Simulation summary

We ran OFR2 on Si3Ge2Sn (I-4m2) (+2.4% uniaxial strain along [001]) and found that its E(ε) − E(0) is 2.977 meV atom⁻¹ and its σ_uniaxial (tensile > 0) is 2.263 GPa.

When AsBaK (P63/mmc, no. 194) is calculated with HSE, the E_f is -0.90 eV atom⁻¹.

We ran HSE on AgHg2InSSe3 (Cm, no. 8) and found that its excess enthalpy over a mechanical mixture of I-42m AgHg2InS4 and I-42m AgHg2InSe4 is 1.826 meV atom⁻¹.

When Ag2Ga2SSe3 (C2, no. 5) (under biaxial strain of +0.8% in the (001) plane) is calculated with SevenNet-0 (machine-learned potential), the E(ε) − E(0) is 0.584 meV atom⁻¹ and the half-trace of the in-plane stress tensor (compression negative) is 0.478 GPa.

When AuMg4Zr (P6/mmm, no. 191) is calculated with PET-OMAD-S (machine-learned potential), the c11 is 119.3 GPa, the c12 is 37.09 GPa, the c13 is 30.20 GPa, the c33 is 166.8 GPa and the c44 is -8.56 GPa.

We ran MACE-MPA-0 (machine-learned potential) on Al3GaP3Sb (P3m1, no. 156) (remark: without LO-TO splitting) and found that its highest optical phonon frequency at Γ is 438 cm-1.

We ran HSE on H4K4STe3 (P1, no. 1) (remark: doubtful: it includes the strain energy of another functional's geometry) and found that its excess enthalpy over a mechanical mixture of P1 KHTe and P1 KHS is 10.85 meV atom⁻¹.

When Al2CdTe4 (P4/nbm, no. 125) is calculated with optPBE-vdW, the c11 is -730.1 GPa, the c12 is 782.8 GPa, the c13 is 14.40 GPa, the c33 is 70.27 GPa and the c44 is -21.66 GPa.

We ran HISS+SOC on CdHg2S4Zn (Cm, no. 8) and found that its theoretical E_gap is 1.81 eV.

When Al5N4P (I-4m2, no. 119) is calculated with GGA-PBEsol, the E_f is -1.11 eV atom⁻¹.

When Al3As2GaP2 (R3m, no. 160) (with the lattice vectors of GaAl3P2Sb2) is calculated with r²SCAN (remark: without LO-TO splitting), the highest optical phonon frequency at Γ is 389 cm-1.

We ran DFT-LDA on CdPbSe4Sn2 (Pmmm, no. 47) (applied [100]–[010] shear of +2.25%) (remark: without LO-TO splitting) and found that its highest optical phonon frequency at Γ is 148 cm-1.

When BaMg2Sb2 (I4/mmm) is calculated with TPSSh, the theoretical E_gap is 0.83 eV.

We ran GGA-PBEsol on Ag3In2Pd3Pt3Si (Cmm2, no. 35) and found that its lowest optical phonon frequency at Γ (imaginary shown as negative) is 20.44 cm-1.

When AuIn5S4Se4 (P-42m, no. 111) is calculated with HSE, the theoretical lowest direct bandgap is 1.090 eV.

We ran SCAN on RuPdSi2 (Fm-3m) (on the lattice of RuPdGa2) and found that its near-Fermi-level density of states (DOS, window half-width ≈ 0.2 eV) is 0.879 states/eV per atom and its mean carrier speed at the Fermi energy is 3.962 10⁵ m/s.

We ran DFT-LDA on L21 Co2GeTi and found that its net magnetic moment μ is 0.37 μB/atom. In the lab, Co2GeTi (Fm-3m) shows a saturation moment per atom of 0.485 μB (L2_1 Heusler, 5 K, SQUID magnetometry).

We ran r²SCAN on AuInTe2 (P1, no. 1) (under biaxial strain of +1.6% in the (001) plane) and found that its length of lattice vector a is 4.773 Å, its lattice parameter b is 7.551 Å, its length of lattice vector c is 7.513 Å, its density is 7.086 g/cm^3, its average nearest-neighbor distance is 2.694 Å and its shortest bond length from In to its first coordination sphere is 2.827 Å.

When zinc-blende ZnSe (F-43m) (-0.5% uniaxial strain along [110]) is calculated with PET-OMat-S (machine-learned potential), the average κ_L at room temperature is 16.07 W/m·K and the direction-averaged lattice contribution to the thermal conductivity at room temperature with every element isotopically pure is 16.94 W/m·K. Measurements on unstrained ZnSe (F-43m) find a thermal conductivity of 0.19 W/(cm K), or 19 W/(m K) (298 K).

We ran r²SCAN+D3(BJ) on ordered PdSe0.75S1.25 (P3m1, no. 156) and found that its near-Fermi-level density of states (DOS, window half-width ≈ 0.4 eV) is 0.331 states/eV per atom.

When GaNaO2 (I-42d, no. 122) (-3% (100) biaxial strain, out-of-plane dimension fixed) is calculated with r²SCAN, the E(ε) − E(0) is 13.91 meV atom⁻¹ and the half-trace of the in-plane stress tensor (compression negative) is -6.167 GPa.

When Be4O3S (Amm2, no. 38) (under biaxial strain of -2% in the (001) plane) is calculated with GGA-PBEsol, the E(ε) − E(0) is 7.458 meV atom⁻¹ and the half-trace of the in-plane stress tensor (compression negative) is -6.952 GPa.

We ran TASK on Rb2SSb2Te3 (P1, no. 1) (remark: doubtful) and found that its hole effective mass (harmonic mean over directions) is 1.975 mₑ.

When MgZn2WAs4 (I-42m) is calculated with HSE, the volume per atom is 24.1 Å^3/atom.